First-principles data

compound, space group, case, method, remark, result, lab value
manganese disilicide, P6_422, -, HISS, doubtful; without LO-TO splitting, highest Γ-point phonon frequency 343 cm⁻¹, -
FrBiBr6, R-3, -, r²SCAN, doubtful, directional harmonic mean hole mass ⟨1/m_h*⟩⁻¹ 2.140 mₑ, -
NbZn2Ag, P4/mmm, -, HSE06, -, formation energy from the elements -0.09 eV atom⁻¹, -
Mg2CdZnSe4, I-42m, -, PET-OMAD-S (machine-learned potential), -, isotropic shear modulus μ (Hill approximation) 15.84 GPa; VRH Young's modulus 43.04 GPa; second-order elastic constant C11 63.49 GPa; second-order elastic constant C12 45.01 GPa; second-order elastic constant C13 44.11 GPa; second-order elastic constant C33 62.66 GPa, -
In2BiO2, Fmmm, -, HSE06, -, mean atomic volume 19.0 Å^3/atom, -
ordered GeSe0.75S0.25, Cm, -, PBEsol, without LO-TO splitting, highest Γ-point phonon frequency 311 cm⁻¹, -
ordered Mg0.8Zn0.2Se, R-3m, -, HSE06, -, calculated band gap E_g 1.83 eV, -
CdWN2, P6_3mc, -, r2SCAN+SOC, -, formation energy from the elements -0.18 eV atom⁻¹, -
In3GaP2Sb2, C2, +2% biaxial strain in the (100) plane, GW (G₀W₀@r2SCAN), -, calculated direct band gap 0.595 eV, -
K2ZnPbO4, P2/m, on the lattice of K2CdPbO4, HISS+SOC, -, lowest Γ-point phonon frequency excluding acoustic modes (imaginary reported as negative) 34.76 cm⁻¹, -
K2Mg2SbBi, P4mm, -, PET-OMat-S (machine-learned potential), -, isotropic shear modulus μ (Hill approximation) 12.80 GPa; VRH Young's modulus 31.68 GPa; second-order elastic constant C11 46.71 GPa; second-order elastic constant C12 6.68 GPa; second-order elastic constant C13 11.48 GPa; second-order elastic constant C33 30.14 GPa, -
HfAuAl, P-6m2, -, PBEsol, -, D(E) averaged from about 0.2 eV below to about 0.2 eV above E_F 0.514 states/eV per atom; mean Fermi velocity ⟨v_F⟩ 4.853 10⁵ m/s; energy relative to the F-43m phase -44.45 meV atom⁻¹, -
BaGe2Te3, P-3m1, -, PBEsol, -, calculated band gap E_g 1.05 eV, -
CuGa2AsTe2, I-4m2, -, PET-MAD-S 1.6 (machine-learned potential), -, mean atomic volume 25.9 Å^3/atom, -
Sc2Co3Ga, R-3m, at 2.5 GPa, HSE03, without LO-TO splitting, highest Γ-point phonon frequency 371 cm⁻¹, -
CoNiAgCu, Pmm2, -, PBEsol+SOC, -, D(E) averaged from about 0.2 eV below to about 0.2 eV above E_F 1.173 states/eV per atom; maximum atom-resolved spin moment 1.723 Bohr magnetons; magnitude of the largest atomic orbital magnetic moment 0.129 Bohr magnetons, -
Sc6AlN7, I4/mmm, -, N12, -, mean atomic volume 10.7 Å^3/atom, -
Ca2CoPt3, R-3m, -, r²SCAN, not the ground state, D(E) averaged from about 0.2 eV below to about 0.2 eV above E_F 0.485 states/eV per atom; spin polarization near E_F -1.56 %; maximum atom-resolved spin moment 1.935 Bohr magnetons, -
ordered AlSb0.6As0.4, Cm, +0.75% biaxial strain in the (001) plane, rVV10, -, calculated direct band gap 1.147 eV, -
RuRh2Pt, P4/mmm, -, PBEsol, -, Θ_D (elastic) 462.5 K, -
Rb2PdHg2Cl8, C2/m, -, r2SCAN+D3(BJ)-ATM, -, average electronic part of the relative permittivity 3.302; long-wavelength index of refraction (isotropic average) 1.817, -
zinc-blende copper iodide, -, -, PET-OMAD-S (machine-learned potential), -, bulk elastic modulus 49 GPa, "bulk modulus 36.6 GPa (powder, high-pressure neutron diffraction)"
In3NPAs, Imm2, -, PBEsol, -, Θ_D (elastic) 272.4 K, -
AgAlP2Se5S, P1, -, LDA, -, formation energy from the elements -0.34 eV atom⁻¹, -
ordered Ga0.2Al0.8P, I-4m2, -, GFN1-xTB (tight binding), -, second-order elastic constant C44 48.44 GPa; Poisson's ratio (Voigt–Reuss–Hill average) 0.265; estimated Vickers hardness (empirical correlation) 5.648 GPa; v_L (polycrystal) 6.766 km/s; v_t (polycrystal) 3.829 km/s; Θ_D (elastic) 454.9 K, -
Bi4PdRh, P2/m, -, HSEsol, -, calculated band gap E_g 0.00 eV, -
In3AlAs4, R3m, +2.4% uniaxial strain along [11-20], LDA, -, lowest Γ-point phonon frequency excluding acoustic modes (imaginary reported as negative) 36.12 cm⁻¹, -
Ge3Si11, R3m, +0.8% uniaxial strain along [1-100], GFN1-xTB (tight binding), -, mean atomic volume 22.5 Å^3/atom, -
zinc-blende GaN, F-43m, -, PBEsol+D3, -, calculated band gap E_g 1.61 eV, band gap 3.28 eV
Nb5AlC2, P-6m2, -, PBEsol, -, D(E) averaged from about 0.2 eV below to about 0.2 eV above E_F 0.591 states/eV per atom, -
TaPt2S5Te, Cm, -, rVV10, -, formation energy from the elements -0.52 eV atom⁻¹, -
Ta3Li2, I4/mmm, on the lattice of Ta3Cu2, HSE06, without LO-TO splitting, highest Γ-point phonon frequency 475 cm⁻¹, -